Calculated properties

[DFT-r2SCAN] InBP2(11-20) slab in R3m, #160, 7.3 Å film: electron affinity = 4.40 eV
[PW91] Mo(110) slab in Im-3m, #229, 11.2 Å film: work function = 4.53 eV [experiment: work function = 4.95 eV ((110) face)]
[DFT-PBEsol] Au3Zn(111) slab in Pm-3m, #221, 4.6 Å film: surface energy = 0.89 J/m2
[HSE06@PBE] SiGe(0001) slab in R-3m, #166, 6.4 Å film, hydrogen-capped: ionization potential = 5.10 eV
[WC] NaNO2 in Imm2, #44: calculated widest gap near the Fermi level = 2.426 eV, calculated gap between filled and empty levels = 2.426 eV [experiment: optical gap = 3.14 eV (293 K)]
[DFT-r2SCAN] η2-AlCu(100) slab, 15.9 Å film (remark: doubtful: it includes the strain energy of another functional's geometry): surface energy = 1.67 J/m2
[DFT-HSE06] c-BP(110) slab, 6.4 Å film: calculated band gap = 1.47 eV [experiment: bulk BP (F-43m): band gap = 2.0 eV (298 K)]
[DFT-HSE06] HgMgSe2 in P3m1, #156, Au on the Mg site, 1 in 9: calculated widest gap near the Fermi level = 0.677 eV, calculated gap between filled and empty levels = 0.146 eV, largest spin moment on one atom = 0.129 μB
[DFT-PBE] defect chalcopyrite ZnGa2Te4 in I-4, #82, neutral Ga vacancy (site 1 of 2), 35-atom cell, from the pure elements: formation energy = 2.82 eV
[DFT-PBEsol] V2AsP in Amm2: density of states within about 0.4 eV of the Fermi level = 0.684 states/eV per atom, energy of mixing from VP and VAs in the P63/mmc structure = 7.695 meV/atom
[DFT (LDA)] TiWSi4 in F222, (110) surface, 8.0 Å film: density of states within about 0.2 eV of the Fermi level = 0.510 states/eV per atom
[DFT-PBEsol] ScIn2AlO6 in R3, #146, neutral Sc on the In site (site 1 of 2), 40-atom cell, from the pure elements: formation energy = -4.83 eV
[PET-MAD-S 1.6 (machine-learned potential)] Sn2GeSi21 in Cmm2, #35: bulk modulus = 75 GPa
[DFT-PBE] Co3Tc in Pm-3m: density = 10.05 g/cm³, mean distance to the nearest neighbour = 2.522 Å, lattice constant a = 3.567 Å, mean distance from Tc to its 12 nearest neighbours = 2.522 Å, mean distance from Co to its 12 nearest neighbours = 2.522 Å
[PBE+D3(BJ)] AgCuAl2 in P4mm, #99: calculated band gap = 0.00 eV
[PBE+D3(BJ)] 4H-SnS2 in P63mc, sheet, 3 layers: mean distance to the nearest neighbour = 2.580 Å, height between the outermost atoms = 14.67 Å, mean spacing of the layers = 5.853 Å